With r2SCAN+rVV10, we obtain for tetragonal TlAgMnTe<sub>2</sub> in I-4m2 a volume of 28.2 Å³/atom.

With r2SCAN+U, we obtain for Rb2NiPtF6 in P4/mmm a formation energy of -2.22 eV/atom.

Calculations on orthorhombic TaNbReB in Amm2 with DFT (r2SCAN) yield a volume of 13.8 Å³/atom.

With the Hubbard-I limit (on PBEsol, with multiplets scaled to measurement), we obtain for tetragonal YbY<sub>2</sub>O<sub>4</sub>Cl in P4/mmm a charge-transfer energy from the filled bands to the 4f shell of 3.9 eV and a valence of the lanthanide in the Hubbard-I limit of 3.

Calculations on orthorhombic Pd<sub>7</sub>As<sub>2</sub>Te<sub>2</sub> in Imm2 with DFT (r2SCAN) yield a density of 9.86 g/cm³, a cohesive energy of 3.81 eV/atom and a states at Fermi level of 0.45 per eV per atom.

Calculations on tetragonal K<sub>2</sub>MnF<sub>4</sub> (potassium tetrafluoromanganate(II)) in I4/mmm with hybrid DFT (HSE06) yield a largest atomic moment of 4.24 μB, a magnetisation of 0.00 T and a lead of parallel spins over the best other order of -25 meV per magnetic atom. Experiment gives K2MnF4 (I4/mmm) an ordered moment of 4.54 μB (K2NiF4 type, single crystal, for Mn, 4.2 K, neutron scattering).

With DFT (r2SCAN), we obtain for orthorhombic Li<sub>2</sub>EuNbO<sub>2</sub>N<sub>2</sub> in Fmm2 a formation energy of -1.86 eV/atom.

With r2SCAN+U, we obtain for orthorhombic Li<sub>2</sub>CrF<sub>4</sub> in Immm a volume of 12.2 Å³/atom.

Calculations on monoclinic Cs<sub>2</sub>NaVI<sub>6</sub> in C2/m with r2SCAN+rVV10 (remark: the magnetic order is undecided) yield a magnetic moment of 0.00 μB/atom.

With r2SCAN+U, we obtain for orthorhombic AgVF<sub>7</sub> in Imma a lead of parallel spins over the best other order of -73 meV per magnetic atom.

Calculations on orthorhombic TiO<sub>2</sub> (titanium dioxide) in Pnma with DFT-PBE yield a density of 2.60 g/cm³, an energy above competing phases of 12 meV/atom and a cohesive energy of 6.89 eV/atom. Experiment gives TiO2 (phase not stated) a cohesive energy of 1913 kJ/mol, or 6.609 eV per atom (standard enthalpy of atomisation at 298 K). Experiment gives TiO2 (rutile, P42/mnm) a density of 4.26 g/cm³ (white pigment).

Calculations on trigonal YRh<sub>3</sub>Ga<sub>2</sub> in P-3m1 with DFT (r2SCAN) yield a magnetic moment of 0.00 μB/atom.

Calculations on CuMn3Te3Br in P63/mmc with DFT (r2SCAN) yield a density of 5.83 g/cm³ and a cohesive energy of 3.20 eV/atom.

With r2SCAN+rVV10, we obtain for rhombohedral Pb<sub>2</sub>Mg(BO<sub>3</sub>)<sub>2</sub> in R-3m a volume of 11.5 Å³/atom.

Calculations on orthorhombic K<sub>2</sub>Ag<sub>2</sub>SnSe<sub>4</sub> in Ibam with DFT (r2SCAN) yield a density of 4.72 g/cm³, an energy above competing phases of -1 meV/atom and a cohesive energy of 3.07 eV/atom. Experimentally, K2Ag2SnSe4 (monoclinic) has a density of 4.845 g/cm³ (single crystal, from X-ray cell).

With r2SCAN+rVV10, we obtain for trigonal CsTlHgF<sub>6</sub> in P312 a formation energy of -2.12 eV/atom.